DFT results

Q: What does DFT (PBEsol) give for hcp Sc (P63/mmc) (-4.5% uniaxial strain along [0001], other dimensions held)?
A: The mean distance to the closest neighbouring atom is 3.077 Å, the minimum distance from Sc to its nearest neighbors is 3.077 Å and the largest Sc–ligand distance in the first coordination shell is 3.277 Å.

Q: What does DFT (PBEsol) give for C14 SrMg2 (P63/mmc)?
A: The density of electronic states g(E) within roughly 0.4 eV on either side of the Fermi level is 0.737 states/eV per atom, the modulus of rigidity (Hill average) is 17.51 GPa, the Hill Young's modulus EH is 43.27 GPa, the elastic modulus C11 is 49.86 GPa, the elastic modulus C12 is 15.56 GPa and the elastic modulus C13 is 14.55 GPa.

Task: estimate the PET-OMAD-S (machine-learned potential) result for B1 In2 P1 Sb2 (I-4m2).
Answer: modulus of rigidity (Hill average) 26.94 GPa, Hill Young's modulus EH 70.63 GPa, elastic modulus C11 95.00 GPa, elastic modulus C12 36.98 GPa, elastic modulus C13 49.87 GPa and elastic modulus C33 98.98 GPa

Task: estimate the SevenNet-0 (machine-learned potential) result for the calcium zinc oxide CaZnO2 (I41/amd) (remark: without LO-TO splitting).
Answer: highest optical phonon frequency at Γ 475 cm^-1

Q: What does DFT (PBE) give for antifluorite Be2B?
A: The volume per atom is 8.0 Å3/atom.
Experimentally, Be2B (Fm-3m) has a volume of 8.49 Å³/atom (diffraction).

Task: estimate the DFT (PBEsol) result for the cesium rubidium palladium carbide CsRb3Pd2C4 (Cm).
Answer: mean separation ⟨d⟩ between rubidium and its 12 closest neighbors 3.517 Å and mean separation ⟨d⟩ between cesium and its 12 closest neighbors 3.559 Å

Q: What does DFT (PBEsol) give for Ge1 Mg1 N2 (R-3m)?
A: The θD from elastic constants is 820.0 K.

Q: What does DFT (r2SCAN) give for PtRh intermetallic (P-3m1)?
A: The volume per atom is 14.6 Å3/atom.

Q: What does MS2 give for B2 RuAl (Pm-3m)?
A: The volume per atom is 13.2 Å3/atom.
In the lab, RuAl (Pm-3m) shows a volume of 13.39 Å³/atom (diffraction).

Q: What does DFT (r2SCAN) give for hcp Zn?
A: The ρλ product along [001] is 8.425 10⁻¹⁶ Ω m².

Q: What does GW (G0W0@LDA) give for zinc-blende BeS (F-43m)?
A: The computed Eg^dir is 7.288 eV.

Q: What does DFT (LDA) give for half-Heusler HfNiSi?
A: The volume per atom is 15.3 Å3/atom.

Q: What does DFT (LDA) give for the barium silicide BaSi (Cmcm)?
A: The density of electronic states g(E) within roughly 0.2 eV on either side of the Fermi level is 0.363 states/eV per atom and the average vF is 3.580 10⁵ m/s.

Task: estimate the GW (G0W0@LDA) result for the strontium magnesium antimonide SrMg2Sb2 (P-3m1).
Answer: computed energy gap 1.48 eV

Task: estimate the EAM (force field) result for beta1-Cu3Al (Fm-3m).
Answer: volume per atom 13.2 Å3/atom

Task: estimate the PET-OMat-S (machine-learned potential) result for Al3 N2 P1 (I-4m2).
Answer: modulus of rigidity (Hill average) 74.01 GPa, Hill Young's modulus EH 188.7 GPa, elastic modulus C11 239.2 GPa, elastic modulus C12 65.68 GPa, elastic modulus C13 115.4 GPa and elastic modulus C33 184.5 GPa